## fluorite-type niobium dihydride in Fm$\bar{3}$m, +2.4% uniaxial strain along [001]
DFT-r2SCAN results
resistivity–mean free path product in the basal plane: 8.644 10⁻¹⁶ Ω m²
product of resistivity and electron mean free path along the c direction: 7.418 10⁻¹⁶ Ω m²
E$_{strain}$: 2.666 meV per atom
longitudinal stress in uniaxial tension (+) or compression (−): 4.568 GPa

## L12 AlCu$_3$ in Pm$\bar{3}$m
EAM (force field) results
mixing enthalpy (reference states: Cu and Al, both in space group Fm$\bar{3}$m): -236.5 meV per atom

## ScAlN2 in P-4m2
SCAN results
average volume per atom: 12 A^3/atom

## cubic Zr$_3$Si in Pm$\bar{3}$m
PET-OMAD-S (machine-learned potential) results
average volume per atom: 19 A^3/atom

## zincblende zinc telluride, at 0.5 GPa
PBE+U results
theoretical energy gap: 1.4 eV
experimental value: ZnTe (zinc blende, F-43m) at ambient pressure: band gap 2.25 eV

## cubic titanium carbide
DFT-PBEsol results
average volume per atom: 10 A^3/atom
experimental value: volume 10.13 Å³/atom (diffraction)

## tetragonal InBN$_2$ in P$\bar{4}$m2, -0.5% biaxial strain in the (001) plane
DFT-PBEsol results
average volume per atom: 10 A^3/atom

## rock-salt PbSe in Fm-3m, +1.5% uniaxial strain along [001]
HSE06@PBE results
theoretical energy gap: 0.6 eV
experimental value: unstrained PbSe (Fm-3m): band gap 0.27 eV (powder, diffuse reflectance)